First-principles data

Formula & Symmetry & Functional & Result & experiment \\
\hline
Cu3Au-type TaIr₃ & - & r²SCAN & ħω_p 5.4 eV; RMS Fermi speed 0.78 ×10⁶ m/s; spin-summed Fermi-level DOS 0.27 per eV per atom; λ_ep 0.21; electron-phonon coupling parameter for transport 0.20; energy below which phonons contribute 50% of the transport coupling constant λ_tr 19 meV & - \\
WNiP & P6̄2m & PBEsol+SOC & ħω_p 2.6 eV; RMS Fermi speed 0.18 ×10⁶ m/s; spin-summed Fermi-level DOS 0.98 per eV per atom; λ_ep 0.76; electron-phonon coupling parameter for transport 0.78; energy below which phonons contribute 50% of the transport coupling constant λ_tr 17 meV & - \\
Ba₅Al₅Sn & P6̄m2 & PBEsol+SOC & ħω_p,a 2.3 eV; Drude plasma energy ħω_p in the c direction 2.3 eV & - \\
L10 AgAu & P4/mmm & r²SCAN & ħω_p,a 8.9 eV; Drude plasma energy ħω_p in the c direction 8.4 eV & Au0.5Ag0.5 (alloy, Fm-3m): plasma energy = 9.02 eV (film, Drude term of a Drude plus two-critical-point model) \\